Computed values

Compound & Symmetry & Case & Functional & Result & measured \\
\hline
EuAl2Si2 & P-3m1 & - & PBE & largest spin moment on one atom 6.662 μB & - \\
wurtzite InSb & P63mc & +2% biaxial strain in the (11-20) plane & PBE & lattice constant a 4.737 Å; lattice constant c 7.856 Å; density 5.233 g/cm³; mean distance to the nearest neighbour 2.887 Å; shortest distance from Sb to its first shell of neighbours 2.887 Å; longest distance from Sb to its first shell of neighbours 2.922 Å & InSb (P63mc): a = 4.571, c = 7.522 Å (nanostructure, X-ray diffraction); unstrained InSb (zincblende, F-43m): density 5.7751 g/cm³ (300 K) \\